{"formula": "AlGaS₂Te", "sg": "Imm2", "xc": "DFT-r2SCAN", "formation energy [eV per atom]": -0.9}
{"formula": "Pb3Si3C2", "sg": "P3m1", "xc": "WC", "remark": "doubtful: it includes the strain energy of another functional's geometry", "formation energy [eV per atom]": 0.3}
{"formula": "CGa₄", "sg": "R3̄m", "xc": "DFT-PBE", "formation energy [eV per atom]": 0.3}
{"formula": "ordered Sn₀.₅Ge₀.₅O", "sg": "Cmc2₁", "xc": "DFT-PBE", "remark": "doubtful: it includes the strain energy of another functional's geometry", "formation energy [eV per atom]": -1.1}
{"formula": "ordered Cd₀.₅Zn₀.₅Cl₂", "case": "two-dimensional crystal", "xc": "DFT-PBE", "formation energy [eV per atom]": -1.2}
{"formula": "ordered Ga₂Se₁.₅Te₁.₅", "sg": "C2/m", "xc": "rev-vdW-DF2", "formation energy [eV per atom]": -0.3}
{"formula": "AsB₂In₂N₃", "sg": "P6̄m2", "xc": "rev-vdW-DF2", "formation energy [eV per atom]": 0.6}
{"formula": "antimony trifluoride (SbF₃)", "sg": "Pm3̄m", "experiment": "SbF3 (orthorhombic, Ama2): formation enthalpy = -915.5 kJ/mol, or -2.372 eV/atom (298 K)", "xc": "PET-MAD-S 1.6 (machine-learned potential)", "formation energy [eV per atom]": -2.3}
{"formula": "PtSi", "sg": "P63mc", "experiment": "PtSi (Pnma): formation enthalpy = -120 kJ/mol, or -0.62 eV/atom (298.15 K)", "xc": "rSCAN", "remark": "doubtful: it includes the strain energy of another functional's geometry", "formation energy [eV per atom]": -0.4}
{"formula": "Ge₂SnTe₃", "sg": "P3̄m1", "xc": "DFT-PBEsol", "formation energy [eV per atom]": -0.2}
{"formula": "Ag₂AlSn", "sg": "P6̄m2", "xc": "SCAN", "remark": "doubtful: it includes the strain energy of another functional's geometry", "formation energy [eV per atom]": 0.1}
{"formula": "Pd3Ni3GeSi2", "sg": "P-6", "xc": "DFT-PBE", "remark": "doubtful: it includes the strain energy of another functional's geometry", "formation energy [eV per atom]": -0.6}
{"formula": "ordered Zr₀.₅Ti₀.₅N", "sg": "P4/mmm", "xc": "DFT (LDA)", "formation energy [eV per atom]": -2.1}
{"formula": "InN₆Sc₂Y₃", "sg": "Pm", "xc": "DFT-PBEsol", "formation energy [eV per atom]": -1.6}
{"formula": "cubic sodium niobate", "experiment": "NaNbO3 (rhombic, Pbcm): formation enthalpy = -1325 kJ/mol, or -2.747 eV/atom (298 K)", "xc": "DFT-PBEsol", "formation energy [eV per atom]": -2.6}
{"formula": "ordered In₀.₅Ga₀.₅S₀.₂₅Se₀.₇₅", "sg": "P3m1", "xc": "PBE+D3(BJ)", "formation energy [eV per atom]": -0.5}